With DFT-PBEsol, we obtain for IrNb4 [I4/m, No. 87] a compression modulus of 220 GPa. With hybrid DFT (HSE06), we obtain for Pb2Ge3 [R3m, No. 160] a D(E) averaged from about 0.2 eV below to about 0.2 eV above E_F of 0.093 states/eV per atom. Calculations on Zn2LaBaGe2 [P-3m1, No. 164] with DFT-PBEsol yield a c33 of 89.43 GPa, a c44 of 36.22 GPa, a free-carrier plasma energy averaged over all directions of 2.623 eV, an intraband plasma energy for polarisation parallel to the basal plane of 3.044 eV, an ω_p ∥ c of 1.448 eV and a ⟨ρλ⟩ (orientational average) of 23.76 10⁻¹⁶ Ω m². With GLLB-SC, we obtain for Zn2Cd3Se3STe [Cm, No. 8] (uniaxial strain ε = +1% along [010]) a theoretical minimum vertical band gap of 1.130 eV. Calculations on In2CO [R-3m, No. 166] with hybrid DFT (HSE06) yield a formation energy of -0.01 eV atom⁻¹. With PET-OMAD-S (machine-learned potential), we obtain for AlZnSc2 [P4/mmm, No. 123] a c44 of 78.41 GPa, a Poisson's ratio ν_H in the Hill approximation of 0.249, an aggregate compressional wave velocity V_P of 5.732 km s⁻¹, an isotropic aggregate V_S of 3.312 km s⁻¹ and a θ_D from the mean sound velocity of 414.6 K. Calculations on SnHfO4 [Cmmm, No. 65] (ε_biax = +1% in the (001) plane, all other strains zero) with SevenNet-0 (machine-learned potential) yield a strain energy per atom of 2.937 meV atom⁻¹ and a mean in-plane stress σ_∥ (positive = tensile) of 3.610 GPa. Calculations on Eu2O2S [P-3m1, No. 164] with DFT-PBEsol yield a cell parameter a of 3.840 angstrom, a cell length c of 6.638 angstrom, a density of 7.210 g/cm³, an average nearest-neighbour interatomic distance of 2.413 angstrom and an average distance between S and its 6 nearest neighbours of 2.895 angstrom. Experiment gives it a = 3.872, c = 6.686 Å (La2O3 type) and a density of 7.04 g/cm³ (hexagonal). Calculations on KRb2CsH4 [P4/mmm, No. 123] ((001)-plane biaxial strain: -4.5%) with PET-OMat-S (machine-learned potential) yield a volume per atom of 26.2 Å³/atom. With hybrid DFT (HSE06), we obtain for GaLiNiCa [R3m, No. 160] a volume per atom of 18.9 Å³/atom. With PET-OMAD-S (machine-learned potential), we obtain for Ti3TaIr2 [Cmmm] (remark: without LO-TO splitting) a top zone-centre optical mode of 283 cm⁻¹. With PET-OMat-S (machine-learned potential), we obtain for Li2WOF5 [Cm] a lowest optical phonon frequency at Γ (imaginary shown as negative) of 161.0 cm⁻¹. Calculations on GaRhLa2 [P4/mmm, No. 123] with WC yield a D(E) averaged from about 0.2 eV below to about 0.2 eV above E_F of 0.806 states/eV per atom and an avg. Fermi velocity v_F of 4.055 10⁵ m/s. With r2SCAN+SOC, we obtain for In2BaP2 [P63/mmc, No. 194] (remark: doubtful: it includes the strain energy of another functional's geometry) a formation energy of -0.77 eV atom⁻¹. Calculations on ZrLiNaSe3 [C2/m, No. 12] ((001)-plane biaxial strain: -1.6%) with hybrid DFT (HSE06) yield a theoretical minimum vertical band gap of 2.049 eV, a strain energy per atom of 3.506 meV atom⁻¹ and a mean in-plane stress σ_∥ (positive = tensile) of -1.604 GPa. With PET-MAD-S 1.6 (machine-learned potential), we obtain for V4Pd [I4/mmm] (remark: without LO-TO splitting) a top zone-centre optical mode of 294 cm⁻¹. With PET-OMAD-S (machine-learned potential), we obtain for PdTi2Sb3 [P-4m2, No. 115] a volume per atom of 19.7 Å³/atom. Calculations on ordered Si0.5Ge0.5 [P63mc, No. 186] ((10-10)-plane biaxial strain: -0.5%) with PET-MAD-S 1.6 (machine-learned potential) yield a strain energy per atom of 0.467 meV atom⁻¹ and a mean in-plane stress σ_∥ (positive = tensile) of -0.776 GPa. Calculations on RhCuAl [P-3m1] with hybrid DFT (HSE06) yield a lowest optical phonon frequency at Γ (imaginary shown as negative) of 133.2 cm⁻¹. With DFT (r2SCAN), we obtain for GaFe2V [Fm-3m, No. 225] (remark: doubtful: the gap is so narrow that the bands may be crossed or inverted) a theoretical band gap of 0.08 eV. Calculations on cerium oxytelluride [P-3m1, No. 164] with DFT (r2SCAN) yield a volume per atom of 21.7 Å³/atom. In experiments on Ce2O2Te (I4/mmm), the volume is 21.57 Å³/atom (diffraction). With rVV10, we obtain for Ta2Nb2S7Se [P3m1] a D(E) averaged from about 0.4 eV below to about 0.4 eV above E_F of 0.533 states/eV per atom, a Voigt–Reuss–Hill shear modulus of 29.66 GPa, a VRH-averaged elastic modulus E of 73.36 GPa, a c11 of 145.9 GPa, a c12 of 30.69 GPa and a c13 of 15.63 GPa. Calculations on ZnCuMgSr [R3m, No. 160] with MACE-MPA-0 (machine-learned potential) yield a compression modulus of 31 GPa. Calculations on Li2TaBiO6 [R3] (+1% biaxial strain in the (0001) plane) with r2SCAN+rVV10 yield a strain energy per atom of 1.537 meV atom⁻¹ and a mean in-plane stress σ_∥ (positive = tensile) of 2.233 GPa. Calculations on HfPbS3Te [P3m1] with optB86b-vdW yield a theoretical band gap of 0.00 eV. Calculations on CuGaCl4 [I-4] (-2% biaxial strain in the (001) plane) with DFT-PBEsol yield a strain energy per atom of 0.458 meV atom⁻¹ and a mean in-plane stress σ_∥ (positive = tensile) of -0.153 GPa. With r2SCAN+D3(BJ), we obtain for Hf2PtSe3STe2 [Cm] (+3% biaxial strain in the (001) plane) a cell parameter a of 19.58 angstrom, a lattice constant b of 3.909 angstrom, a cell length c of 6.175 angstrom, a density of 7.567 g/cm³, an average nearest-neighbour interatomic distance of 2.597 angstrom and a minimum distance from Te to its nearest neighbors of 2.689 angstrom. Calculations on K2NiF4-type VSr2O4 ((001)-plane biaxial strain: +3%) with DFT (r2SCAN) yield a D(E) averaged from about 0.2 eV below to about 0.2 eV above E_F of 0.470 states/eV per atom, a spin polarization P close to the Fermi level of 99.94 %, a maximum spin magnetic moment on a single atom of 0.875 μB and a strain energy per atom of 16.87 meV atom⁻¹. With DFT (r2SCAN), we obtain for Zn2Si [Fm-3m] (+2% biaxial strain in the (001) plane) a D(E) averaged from about 0.2 eV below to about 0.2 eV above E_F of 0.195 states/eV per atom, an avg. Fermi velocity v_F of 10.01 10⁵ m/s, a strain energy per atom of 3.568 meV atom⁻¹ and a mean in-plane stress σ_∥ (positive = tensile) of 1.670 GPa. With hybrid DFT (HSE06), we obtain for PdFe3C [Pm-3m, No. 221] a D(E) averaged from about 0.2 eV below to about 0.2 eV above E_F of 0.399 states/eV per atom, a spin polarization P close to the Fermi level of -81.54 % and a maximum spin magnetic moment on a single atom of 3.295 μB. With PBEsol+D3(BJ), we obtain for 2H-silver aluminium oxide (uniaxial strain ε = +3% along [0001]) (remark: without LO-TO splitting) a top zone-centre optical mode of 776 cm⁻¹. In the lab, unstrained AgAlO2 (3-layer polytype, R-3m) shows a highest zone-centre phonon of 711 cm⁻¹ (powder, Raman). With SOGGA, we obtain for Cu2AlGaCl8 [C2] (remark: doubtful) a harmonic mean of the directional hole effective masses of 4.742 m_e.